Calculated properties

1. C₄H₆O₂ in Fdd2, external pressure of 8 GPa: HSE06+BSE (remark: doubtful: the result may have an error that comes from the set-up or the analysis) EX (lowest bright state) 5.658 eV
2. Zr₆MoWN₁₂ in Cm, uniaxial [010] strain of +1.5%: PET-MAD-S 1.6 (machine-learned potential) strain energy Es 2.916 meV per atom, longitudinal stress in uniaxial tension (+) or compression (−) 4.961 GPa
3. Mo₃Rh₄Ni in Cmm2: PBEsol ΘD (elastic) 435.7 K
4. MnPt₁₀ in C2/m: PBEsol ⟨d⟩ from the Pt site to its 12 NNs 2.762 Å
5. Mn₂GeCl₆ in C2/m, fixed Mn₂GeBr₆ cell: HISS theoretical bandgap 4.68 eV
6. Zr6RuRh in I4/mmm, -1.2% biaxial strain in the (001) plane: PBEsol DOS within ~0.2 eV of EF 0.935 states/eV per atom, strain energy Es 3.449 meV per atom, average in-plane stress (tensile positive) -2.325 GPa
7. Ti3Fe4Sn in P4/mmm: AM05 reflectivity at 589 nm 59.13 %, refractive index n (λ = 589 nm) 4.625, k at 589 nm 3.691, refractive index n (λ = 193 nm) 1.269, k at 193 nm 2.395
8. HfMn₃Ga₈ in P3m1: WC magnetic moment per atom 0.88 μ_B/atom
9. CuGaCl4 in I-4: r²SCANh theoretical bandgap 3.42 eV
10. C₆NH₆Br₃ in P2₁/m, -1% biaxial strain parallel to (001): r²SCAN+D3(BJ) (remark: doubtful) me* 2.58 m_e
11. NbSn₂S₆ in P3̄1m: WC DOS within ~0.2 eV of EF 0.253 states/eV per atom
12. Ti₂MoNi in Fm3̄m: r2SCAN density ρ 7.206 g cm⁻³, mean nearest-neighbor separation 2.656 Å, unit-cell parameter a 6.134 Å, ⟨d⟩ from the Ni site to its 8 NNs 2.656 Å
13. Mg₂Zn₃O₅ in Imm2, -4.5% biaxial strain parallel to (001): rigid-ion Morse (force field) strain energy Es 14.05 meV per atom, average in-plane stress (tensile positive) -4.656 GPa
14. BaLaFe₄O₇ in I4̄: r2SCAN magnetic moment per atom 1.31 μ_B/atom
15. LaYMgAl in P4mm: HSE06 (remark: doubtful: it includes the strain energy of another functional's geometry) formation energy per atom -0.34 eV atom⁻¹
16. C₈O₄Te₂ in Pnnm: r²SCAN+D3(BJ) theoretical direct band gap 0.889 eV
17. chalcopyrite CdSiP₂: PBEsol me* 0.34 m_e
18. BAl₆P₂As₅ in Imm2, +1% biaxial strain parallel to (001): PBEsol directionally averaged hole effective mass (harmonic mean) 0.280 m_e, strain energy Es 1.571 meV per atom, average in-plane stress (tensile positive) 1.207 GPa
19. KRuAlH6 in P312: PBEsol Voigt–Reuss–Hill shear modulus 21.40 GPa, Hill-averaged Young's modulus 55.80 GPa, C11 122.0 GPa, C12 46.74 GPa, C13 15.84 GPa
20. Ba2Ag4Sn3P in P-4m2: r2SCAN DOS within ~0.2 eV of EF 0.409 states/eV per atom
21. Zr4ZnCdS in P-1: MACE-MPA-0 (machine-learned potential) bulk elastic modulus 93 GPa
22. Nb₃Ru₄In in R3̄m: PBEsol C33 353.2 GPa, C44 25.68 GPa, polycrystalline Poisson's ratio ν (Hill average) 0.424, polycrystalline longitudinal sound velocity 5.168 km s⁻¹, polycrystalline shear wave velocity 1.881 km s⁻¹, ΘD (elastic) 254.6 K
23. Hf₂ZrTiO₈ in C2/m, +1% biaxial strain parallel to (001): GAM (remark: doubtful) me* 1.26 m_e
24. Nb₂Pt in I4/mcm: revTPSS reflectivity at 589 nm 60.02 %, refractive index n (λ = 589 nm) 3.590, k at 589 nm 3.854, refractive index n (λ = 193 nm) 1.419, k at 193 nm 2.115
25. Cr₃Al₄ in I4/mmm: SCAN+rVV10 magnetic moment per atom 0.29 μ_B/atom
26. BaLaFeHfO₆ in I4̄: vdW-DF2 (remark: not the ground state; doubtful: it includes the strain energy of another functional's geometry) formation energy per atom -3.18 eV atom⁻¹
27. In₃AlAs₄ in P2/m, fixed In₃AlSb₄ cell: PBEsol ⟨d⟩ from the As site to its 6 NNs 3.000 Å
28. Ba₃Mg₂Cu₂As₄ in P3̄m1: SevenNet-l3i5 (machine-learned potential) Voigt–Reuss–Hill shear modulus 26.28 GPa, Hill-averaged Young's modulus 66.90 GPa, C11 88.08 GPa, C12 34.71 GPa, C13 30.20 GPa, C33 77.11 GPa
29. LaTiTaO₆ in P3̄1c: HSE06+BSE (remark: doubtful) electron–hole binding energy of the lowest direct excitonic state 0.829 eV, EX (lowest bright state) 4.463 eV, 589 nm refractive index with excitonic contributions included 2.237
30. PtNi in R3̄m, spin-polarized, FM: PBEsol formation energy per atom -0.05 eV atom⁻¹ [lab value: PtNi (P4/mmm): formation enthalpy = -19 kJ/mol (298 K, calorimetry)]
31. Cs₃RhF₆ in C2/m, uniaxial [010] strain of +2%: r2SCAN theoretical bandgap 2.73 eV
32. Pb3CdSe4 in Amm2, at 2 GPa: TASK theoretical direct band gap 1.463 eV